Task: estimate the HSE06@PBE result for W2TeO9 (space group Cmmm) (under uniaxial strain of -1.2% in the [001] direction).
Answer: computed VBM–CBM gap 2.31 eV

Task: estimate the HSE06@PBE result for HfSSe (space group P-3m1).
Answer: computed VBM–CBM gap 1.36 eV

Experiment gives TaTe2 (C2/m) a band gap of 0 eV (metallic, no gap).
Task: estimate the PBE+D3(BJ) result for TaTe2 (space group R3m).
Answer: computed VBM–CBM gap 0.00 eV

In experiments on SnSSe (alloy, P-3m1), the band gap is 1.59 eV (nanostructure, diffuse reflectance).
Task: estimate the HSE06@PBE result for SnSSe (space group Cm) (ε = +2% along [010], all other strain components zero).
Answer: computed VBM–CBM gap 1.32 eV

As measured, MgGeN2 (Pna21) has a band gap of 4.28 eV (film, optical transmittance).
Task: estimate the PBE0 result for magnesium germanium nitride (space group P3m1) (+3% (0001) biaxial strain, out-of-plane dimension fixed).
Answer: computed VBM–CBM gap 1.72 eV

Experimentally, Ga0.75Al0.25As (alloy, F-43m) has a band gap of 1.81 eV (film, 300 K, direct, reflectivity).
Q: What does rSCAN give for AlGa3As4 (space group P3m1)?
A: The computed VBM–CBM gap is 1.05 eV.

Q: What does HSE06@PBE give for a 2D form of Al4Se3S?
A: The computed VBM–CBM gap is 2.70 eV.

Measurements on LiI (Fm-3m) find a band gap of 6.1 eV (rock salt, mostly low-temperature values).
Q: What does HSE06@PBE give for lithium iodide (space group Fm-3m)?
A: The computed VBM–CBM gap is 5.25 eV.

Task: estimate the GGA-PBE result for Ga5In5CoLa2 (space group I-4m2) (-1% (100) biaxial strain).
Answer: computed VBM–CBM gap 0.00 eV

Task: estimate the WC result for Pt4GeSi3 (space group Pm) (under uniaxial strain of -1.5% in the [010] direction).
Answer: computed VBM–CBM gap 0.00 eV

Task: estimate the GGA-PBE result for WTaTi (space group Imma) (under uniaxial strain of -1.2% in the [001] direction).
Answer: computed VBM–CBM gap 0.00 eV

As measured, Ni2P (P-62m) has a band gap of 0 eV (metallic, no gap).
Q: What does GGA-PBEsol give for transjordanite (dinickel phosphide)?
A: The computed VBM–CBM gap is 0.00 eV.

In experiments on unstrained Cu2O (Pn-3m), the band gap is 2.0 eV (bulk).
Task: estimate the GGA-PBE result for cuprite (red copper oxide) (+1.2% (111) biaxial strain).
Answer: computed VBM–CBM gap 0.44 eV

Measurements on LiF (Fm-3m) find a band gap of 14.2 eV.
Task: estimate the GGA-PBE result for B1 lithium fluoride.
Answer: computed VBM–CBM gap 8.88 eV

Experiment gives HfO2 (phase not stated) a band gap of 6.0 eV (gate oxide).
Q: What does HSE06@PBE give for hafnium(IV) oxide (space group Pca21) (under uniaxial strain of +1.6% in the [010] direction)?
A: The computed VBM–CBM gap is 6.28 eV.

Task: estimate the r²SCAN result for Y2MnFeO6 (space group P-6m2) (remark: not the ground state).
Answer: computed VBM–CBM gap 0.00 eV

Q: What does GW (G0W0 from PBE) give for GeSi3O8 (space group P2/m)?
A: The computed VBM–CBM gap is 6.10 eV.

Q: What does LAK give for PbMg2Ba (space group P4/mmm)?
A: The computed VBM–CBM gap is 0.00 eV.

Measurements on unstrained ZrO2 (tetragonal, P42/nmc) find a band gap of 5.8 eV.
Q: What does GW (G0W0 from PBE) give for ZrO2 (space group P42/nmc) (-3.6% biaxial strain in the (110) plane, other dimensions held)?
A: The computed VBM–CBM gap is 5.35 eV.

Task: estimate the HSE06@PBE result for Si3Ge5 (space group Pm) (+1% biaxial strain in the (010) plane).
Answer: computed VBM–CBM gap 0.73 eV

As measured, Si3N4 (amorphous) has a band gap of 5.0 eV (298 K).
Q: What does r²SCAN give for beta-trisilicon tetranitride?
A: The computed VBM–CBM gap is 5.00 eV.

Task: estimate the LAK result for TaSiC2 (space group P3m1) (under 1.5 GPa pressure).
Answer: computed VBM–CBM gap 0.00 eV

In experiments on GaN (2H, P63mc), the band gap is 3.39 eV (300 K).
Task: estimate the GW (G0W0 from PBE) result for gallium mononitride (space group P63/mmc).
Answer: computed VBM–CBM gap 2.32 eV

Task: estimate the HSE result for Al3In2Sb2As3 (space group R3m) (under 2 GPa pressure).
Answer: computed VBM–CBM gap 0.39 eV

Q: What does GGA-PBEsol give for Cs2LiLaCl6 (space group Fm-3m) (on the lattice of Cs2LiYCl6)?
A: The computed VBM–CBM gap is 4.94 eV.

Q: What does PW91 give for a 2D form of TiZrSe2Te2?
A: The computed VBM–CBM gap is 0.00 eV.

Q: What does r²SCAN give for Cd2PbSeTe2 (space group Imm2) (under 6 GPa pressure)?
A: The computed VBM–CBM gap is 1.18 eV.

Q: What does HSE06@PBE give for GaYN2 (space group P-4m2) (under uniaxial strain of -1.5% in the [001] direction)?
A: The computed VBM–CBM gap is 1.46 eV.

Task: estimate the GGA-PBEsol result for In2GaAlO6 (space group Cm) (+1% biaxial strain in the (001) plane).
Answer: computed VBM–CBM gap 1.38 eV

In the lab, unstrained GaInO3 (β-Ga2O3 type, C2/m) shows a band gap of 3.3 eV (approximate).
Q: What does mBJ give for hexagonal GaInO3 (-1% (0001) biaxial strain)?
A: The computed VBM–CBM gap is 3.85 eV.

Q: What does r²SCAN give for MoSi2-type CuHf2 (+1.6% (001) biaxial strain)?
A: The computed VBM–CBM gap is 0.00 eV.

In experiments on unstrained SrSnO3 (orthorhombic perovskite, Pnma), the band gap is 4.27 eV (indirect).
Task: estimate the GW (G0W0 from PBE) result for cubic strontium tin oxide (space group Pm-3m) (under uniaxial strain of +2% in the [111] direction).
Answer: computed VBM–CBM gap 2.15 eV